According to LDA, K₄PI (R-3m) (remark: without LO-TO splitting) has a highest zone-center phonon frequency of 241 cm-1. When unstrained ZnS (F-43m) is measured, the highest zone-centre phonon is 277.5 cm⁻¹ (16 K, Raman scattering). According to PET-OMat-S (machine-learned potential), 4H-ZnS (P63mc) (-2.25% biaxial strain in the (0001) plane) (remark: without LO-TO splitting) has a highest zone-center phonon frequency of 337 cm-1.